When TiZr2C2 (space group No. 71) is calculated with GAM, the heat of formation is -0.19 eV/atom.
We ran PET-MAD-S 1.6 (machine-learned potential) on ZnP2 (space group Pna21) and found that its lowest zone-centre optic mode frequency (negative when imaginary) is 84.15 cm-1.
When CsCl-type TiRu is calculated with PET-OMat-S (machine-learned potential), the incompressibility is 206 GPa.
We ran GGA-PBEsol on Sr2Ag2MnO2Se2 (space group I4/mmm) and found that its incompressibility is 74 GPa.
We ran PET-MAD-S 1.6 (machine-learned potential) on Si5C3Ge2 (space group No. 156) and found that its lowest zone-centre optic mode frequency (negative when imaginary) is 73.48 cm-1.
We ran r²SCAN on Cr3MnO8 (space group No. 8) and found that its calculated band-gap energy is 0.00 eV.
When PbCoC2O6 (space group No. 166) is calculated with r²SCAN, the electronic DOS in a window of about ±0.2 eV centered on the Fermi energy is 0.468 states/eV per atom, the spin polarization near E_F is -100 % and the maximum local spin moment is 2.678 μB.
When Co2Ga2Ge (space group P-3m1) (-1% biaxial strain in the (0001) plane) is calculated with r²SCAN, the V/N is 13.1 A^3/atom.
We ran r²SCAN on TaTiNbW4Cr (space group Cm) and found that its electronic DOS in a window of about ±0.4 eV centered on the Fermi energy is 0.845 states/eV per atom.
When Cr8Co (space group No. 139) (+4.5% biaxial strain in the (001) plane, other dimensions held) is calculated with r²SCAN (remark: doubtful), the electronic DOS in a window of about ±0.2 eV centered on the Fermi energy is 0.859 states/eV per atom, the spin polarization near E_F is 5.19 %, the maximum local spin moment is 1.883 μB, the strain-induced change in total energy is 56.06 meV/atom and the mean in-plane stress σ_∥ (positive = tensile) is 11.20 GPa.
We ran GGA-PBEsol on Mn6S4SeTe (space group No. 8) (+1% uniaxial strain along [001]) (remark: not the ground state) and found that its V/N is 22.3 A^3/atom.
When CS2 (space group No. 64) is calculated with r²SCAN+D3(BJ), the lowest zone-centre optic mode frequency (negative when imaginary) is 38.88 cm-1.
When Ni8PdAuSn2 (space group No. 2) (at 7.5 GPa) is calculated with GGA-PBEsol, the V/N is 12.3 A^3/atom.
When FeNiSe2 (space group No. 58) is calculated with r²SCAN+SOC (remark: doubtful), the electronic DOS in a window of about ±0.2 eV centered on the Fermi energy is 0.643 states/eV per atom, the maximum local spin moment is 2.667 μB and the magnitude of the largest atomic orbital magnetic moment is 0.070 μB.
We ran GGA-PBEsol on TiRu2Al5 (space group No. 47) and found that its V/N is 14.2 A^3/atom.
When C4Cl3CoO4Si (space group No. 146) is calculated with HSE06+D3 (remark: doubtful), the electron effective mass m* is 8.66 m0.
We ran mBEEF on LiAgMoO4 (space group No. 82) and found that its V/N is 16.0 A^3/atom.
We ran GGA-PBEsol on MoPt2 (space group No. 71) (-2% biaxial strain in the (010) plane) and found that its V/N is 14.6 A^3/atom. In experiments on unstrained MoPt2 (Immm), the volume is 14.77 Å³/atom (diffraction).
We ran GGA-PBEsol on Y2NbCu6 (space group No. 191) and found that its V/N is 15.5 A^3/atom.
When SC16 GaAs is calculated with GFN1-xTB (tight binding), the incompressibility is 55 GPa. In experiments on GaAs (zincblende, F-43m), the bulk modulus is 75.4 GPa.
We ran GGA-PBEsol on Ru5Pt2Si2Ge2 (space group No. 156) (at 20 GPa) and found that its electronic DOS in a window of about ±0.4 eV centered on the Fermi energy is 0.609 states/eV per atom.
We ran r²SCAN+rVV10 on InSc2AlO5 (space group No. 156) and found that its heat of formation is -2.99 eV/atom.
We ran HSE06+D3(BJ) on NbPtS2Se2 (space group No. 6) (at 3 GPa) and found that its calculated band-gap energy is 0.00 eV.
When Ga5Sb3N7As (space group No. 156) is calculated with HSE12s, the calculated band-gap energy is 0.00 eV.